Computed values

With PBEsol+DMFT, we obtain for neutral interstitial B in VB$_{2}$F$_{8}$ in C2/m (33-site supercell) a largest lasting moment of a d shell in the paramagnet of 3.676 μB and a largest instantaneous moment of a d shell of 3.722 μB.
With r2SCAN meta-GGA, we obtain for Ti substituting for Zr (8-fold site) in Zr5Pb3 in P63/mcm (1 in 20) a substitution energy of 0.3 eV.
With GFN1-xTB (tight binding), we obtain for InAl4BP6 in Cm a volume of 21 Å³/atom.
With LDA+SOC, we obtain for Tl substituting for Al in V-phase Sc$_{2}$AlSi$_{2}$ (on 1 of 6 sublattice sites) a density of states within about 0.4 eV of the Fermi level of 0.380 states/eV per atom.
Calculations on Ti4CuNiAl6 in P-3m1 with MS1 (remark: doubtful: it includes the strain energy of another functional's geometry) yield an energy of mixing from Ti2NiAl3 and Ti2CuAl3 in the P63/mmc structure of -1.257 meV/atom.
With MACE-MPA-0 (machine-learned potential), we obtain for Zn$_{3}$Cd$_{3}$SnGe$_{5}$As$_{12}$ in P1 a shear modulus (Hill average) of 21.16 GPa, a Young's modulus (Hill average) of 56.44 GPa, a highest zone-centre vibration of the computed cell of 245.7 cm⁻¹, an energy of mixing from ZnCdGe2As4 and ZnCdSn2As4 in the P1 structure of 2.236 meV/atom, a Poisson's ratio (Hill average) of 0.334 and a longitudinal speed of sound in a polycrystal of 4.032 km/s.
Calculations on the (001) surface of NbAu2 in I4/mmm (18.1 Å film) with r2SCAN meta-GGA yield a work function of 4.4 eV.
With r²SCAN+rVV10, we obtain for a nanosheet of PbMn$_{2}$Br$_{6}$ an electron affinity of 3.7 eV.
With PET-OMat-S (machine-learned potential), we obtain for the (100) Ta$_{2}$VO$_{6}$ surface in P4$_{2}$/mnm (7.1 Å thick) (remark: not the ground state) a surface energy of 1.1 J/m2.
Calculations on Pb substituting for Tl in Li2Tl in Cmcm (1 in 12) with r²SCAN+rVV10 yield a substitution energy of -0.4 eV.
With HSE06 hybrid DFT, we obtain for the (110) Ba$_{2}$SrGa surface in P4/mmm (14.5 Å thick) a theoretical band gap of 0.0 eV.
With HSE06 hybrid DFT, we obtain for the (001) surface of MgCuP in P4/nmm (6.1 Å film) a mean distance to the nearest neighbour of 2.595 Å, a distance between the film's outermost nuclei of 3.885 Å and a shortest distance between two atoms of 2.528 Å.
Calculations on ordered Sc$_{2}$Te$_{0.25}$Se$_{0.75}$ in Amm2 with r²SCAN+SOC yield a theoretical band gap of 0.0 eV.
Calculations on a neutral Se-on-Pt antisite in a sheet of MnPt$_{2}$Se$_{6}$ (27-site supercell) with r²SCAN+rVV10 yield a net spin moment of the cell of 9 μB and a largest spin moment on one atom of 3.370 μB.
With DFT (PBEsol), we obtain for the neutral vanadium vacancy in Ba$_{2}$SrV$_{2}$O$_{8}$ in R-3m (26-atom supercell, elemental reference states) (remark: doubtful: the cell's symmetry or starting geometry may have kept it from a lower structure) a defect formation energy of 13.0 eV.
Calculations on Pb$_{3}$S$_{2}$Se in C2/c with HSE06 hybrid DFT yield a theoretical band gap of 0.9 eV.
Calculations on BaFeSi$_{3}$ in I4mm with vdW-DF2 yield a density of states within about 0.4 eV of the Fermi level of 0.820 states/eV per atom.
Calculations on a nanosheet of ZrPt$_{2}$S$_{2}$Se$_{4}$ in Cm (layer count 2) with optB88-vdW yield a hole mass (harmonic mean over directions) of 3.151 m_e.
Calculations on NaLi$_{2}$Sc$_{6}$Nb$_{3}$N$_{12}$ in Fmm2 with DFT (PBEsol) yield a volume of 11 Å³/atom.
Calculations on the (010) Al$_{2}$Te$_{3}$ surface in Cc (19.0 Å thick) with sX-LDA yield a theoretical band gap of 1.4 eV. In experiments on bulk Al2Te3 (phase not stated), the band gap is 2.4 eV.
Calculations on the (110) surface of Sr4RhAg2 in C2/m (4.4 Å film) with r2SCAN meta-GGA yield a work function of 2.4 eV.
With HSE12s, we obtain for the (100) surface of LaTiGe in P4/nmm (10.3 Å film) (remark: doubtful: it includes the strain energy of another functional's geometry) a surface energy of 1.3 J/m2.
Calculations on Sc$_{5}$SiSe$_{2}$S$_{3}$ in C2/m with MACE-MPA-0 (machine-learned potential) yield a shear modulus (Hill average) of 49.15 GPa, a Young's modulus (Hill average) of 118.1 GPa, a highest zone-centre vibration of the computed cell of 364.3 cm⁻¹, an energy of mixing from Sc5SiSe5 and Sc5SiS5 in the C2/m structure of 12.09 meV/atom, a Poisson's ratio (Hill average) of 0.202 and a longitudinal speed of sound in a polycrystal of 5.958 km/s.
With TM, we obtain for ScNi in Pm-3m a density of states within about 0.2 eV of the Fermi level of 0.674 states/eV per atom and a mean Fermi velocity of 5.926 10⁵ m/s.
With HSE06 hybrid DFT, we obtain for neutral interstitial O in KPO$_{2}$F$_{2}$ in Pnma (24-atom supercell, elemental reference states) a defect formation energy of 2.0 eV.
Calculations on trirutile-type MgBi$_{2}$O$_{6}$ with r²SCAN0 yield a theoretical widest gap near the Fermi level of 2.400 eV and a theoretical gap between filled and empty levels of 2.400 eV. As measured, it has a band gap of 1.66 eV (trirutile, powder, UV-Vis diffuse reflectance).
Calculations on the neutral S vacancy (site 4 of 4) in ordered W$_{0.25}$Mo$_{0.75}$S$_{2}$ in P-6m2 (48-atom supercell, elemental reference states) with r²SCAN+D3(BJ) yield a defect formation energy of 3.4 eV.
With PET-OMAD-S (machine-learned potential), we obtain for TiHfNbC$_{3}$ in I4mm a bulk modulus of 253 GPa.
Calculations on the neutral In vacancy in Hf$_{9}$In$_{2}$Al in P4/mmm (24-site supercell) with r²SCAN+SOC yield a density of states within about 0.4 eV of the Fermi level of 0.874 states/eV per atom.
Calculations on the (110) L21 MnCo$_{2}$Al surface (9.9 Å thick) with HSE06 hybrid DFT yield a theoretical band gap of 0.0 eV.
Calculations on Au$_{7}$CdAg$_{2}$ in C2/m with PET-MAD-S 1.6 (machine-learned potential) yield a volume of 18 Å³/atom.
With HSE06 hybrid DFT, we obtain for the neutral Sc vacancy (site 2 of 2) in Sc$_{2}$PbZrO$_{6}$ in R3 (70-site supercell) a theoretical widest gap near the Fermi level of 2.051 eV, a theoretical gap between filled and empty levels of 1.266 eV, a net spin moment of the cell of 1 μB and a largest spin moment on one atom of 0.210 μB.